DFT results

crystal	space group	system	lab value	functional	remark	result
Ag2 Ge1 S2 Te1	#44	(100) facet, 6.2 Å thin film	-	DFT-HSE06	-	calculated minimum vertical band gap 1.717 eV
In1 S3 Si1	#12	two-dimensional crystal, 1 monolayer	-	HSE06+D3	doubtful: this method may have relaxed the cell to another structure than the given one	calculated minimum vertical band gap 2.172 eV; hole effective mass (harmonic mean over directions) 0.774 m_0
MoNCl3	P-1	sheet, 1 layer	-	DFT-HSE06	-	calculated minimum vertical band gap 2.834 eV
O2 Zr1	#12	(010) facet, 11.8 Å thin film	bulk O2 Zr1 (monoclinic, P21/c): smallest direct gap 5.3 eV (electron energy loss spectroscopy)	vdW-DF3-opt1	-	calculated minimum vertical band gap 3.790 eV
ordered Hg₀.₇₅Zn₀.₂₅S	#8	(010) facet, 10.1 Å thin film	-	DFT-HSE06	-	calculated minimum vertical band gap 1.709 eV
Al2 In1 P2 Sb1	#156	(11-20) facet, 4.1 Å thin film	-	DFT-HSE06	-	calculated minimum vertical band gap 2.514 eV
SrCaNCl	R3m	(11-20) surface, 11.2 Å film	-	DFT-HSE06	-	calculated minimum vertical band gap 1.880 eV
Ba2 O5 Rb1 Ta1	#71	(010) facet, 12.9 Å thin film	-	DFT-HSE06	-	calculated minimum vertical band gap 2.930 eV
Cd3 Cs1 Li1 O4	#8	-	-	DFT (LDA)	-	calculated minimum vertical band gap 1.046 eV
Al2 O3	#15	(110) facet, 9.3 Å thin film	bulk Al2 O3 (R-3c): band gap 9.0 eV	DFT (LDA)	-	calculated minimum vertical band gap 3.709 eV
K2NiF4-type Ca₂SiO₄	#139	(100) facet, 7.1 Å thin film	-	DFT-HSE06	-	calculated minimum vertical band gap 4.513 eV
Cd1 O1	#194	(0001) facet, 9.5 Å thin film	Cd1 O1 (Fm-3m): smallest direct gap 2.29 eV (polycrystal, Burstein-shifted, degenerate n-type, 0.9-1.6e20 electrons per cm3, photocurrent quantum-yield spectra)	DFT (LDA)	-	calculated minimum vertical band gap 0.275 eV
AlZrTaO6	P42nm	(100) surface, 9.3 Å film	-	DFT-r2SCAN	-	calculated minimum vertical band gap 3.629 eV
Al1 In1 Te3	#9	(010) facet, 6.4 Å thin film	-	N12-SX	-	calculated minimum vertical band gap 1.881 eV
ordered In₀.₅Ga₀.₅S	#11	(010) facet, 7.3 Å thin film	-	DFT-PBEsol	-	calculated minimum vertical band gap 1.773 eV
I2 S2 Zr1	#2	two-dimensional crystal, 3 layers thick	-	HISS	-	calculated minimum vertical band gap 2.576 eV
Zr2Sn2S7Se	Pm	sheet, 2 layers	-	vdW-DF2	-	calculated minimum vertical band gap 0.393 eV
Al1 Ge1 P1	#156	(11-20) facet, 9.8 Å thin film	-	DFT-r2SCAN	-	calculated minimum vertical band gap 0.654 eV
CaTlTeI	R3m	sheet, 2 layers	-	rVV10	-	calculated minimum vertical band gap 0.680 eV
In2Al3As5	Cm	(010) surface, 4.1 Å film	-	mBEEF	-	calculated minimum vertical band gap 2.280 eV
Al1 Au1 S2	#13	(110) facet, 6.3 Å thin film	-	HISS	-	calculated minimum vertical band gap 4.076 eV
Cd2Hg2STe3	Cm	(010) surface, 9.0 Å film	-	HISS	-	calculated minimum vertical band gap 1.968 eV
Ag2 Ca1 F8 Ge1	#65	(010) facet, 3.8 Å thin film	-	DFT-HSE06	-	calculated minimum vertical band gap 4.341 eV
Ag1 Cs1 K1 Sb1	#40	-	-	HISS	-	calculated minimum vertical band gap 1.997 eV
Pb3 Se2 Sn2 Te3	#12	(100) facet, 12.7 Å thin film	-	HSE12	-	calculated minimum vertical band gap 0.885 eV
ordered PbSe₀.₅Te₀.₅	#12	-	PbSe0.5Te0.5 (alloy, Fm-3m): band gap 0.3 eV (300 K, optical gap)	DFT-r2SCAN	-	calculated minimum vertical band gap 0.873 eV
Ba1 Sb1 Tl1	#186	(10-10) facet, 12.6 Å thin film	-	HISS+SOC	-	calculated minimum vertical band gap 0.626 eV
Bi1 Lu1 O4	#13	-	-	HISS	-	calculated minimum vertical band gap 2.878 eV
Al3 As1 Ga2 Sb4	#8	(010) facet, 8.6 Å thin film	-	DFT-HSE06	-	calculated minimum vertical band gap 1.395 eV
Ag1 P2 Sc1 Se6	#163	two-dimensional crystal, 1 monolayer	-	DFT (LDA)	-	calculated minimum vertical band gap 1.700 eV
Al2 Se3	-	(110)-oriented film, around 7 angstroms thick, outermost selenium swapped out for sulfur	-	HSEsol	-	calculated minimum vertical band gap 3.369 eV
Cl2 Pt1 S2	#12	two-dimensional crystal, 1 monolayer	-	evGW0@r2SCAN	-	calculated minimum vertical band gap 2.345 eV